Simulation summary

## NaTl-type LiGa
DFT-LDA results
ΔE_f: -0.39 eV atom⁻¹
experiment: formation enthalpy -69 kJ/mol (by direct reaction calorimetry)

## ThRu2Ge2 [I4/mmm]
SevenNet-0 (machine-learned potential) results
ΔE_f: -0.72 eV atom⁻¹

## Ge₂Bi₂Te₅ [Cm, No. 8]
PET-OMat-S (machine-learned potential) results
ΔE_f: -0.11 eV atom⁻¹
experiment: Ge2Bi2Te5 (P-3m1): formation enthalpy -0.2418 eV/atom (powder, 298 K, EMF of concentration cells)

## LaHgGa [P-6m2, No. 187]
GGA-PBE results
remark: doubtful: it includes the strain energy of another functional's geometry
ΔE_f: -0.53 eV atom⁻¹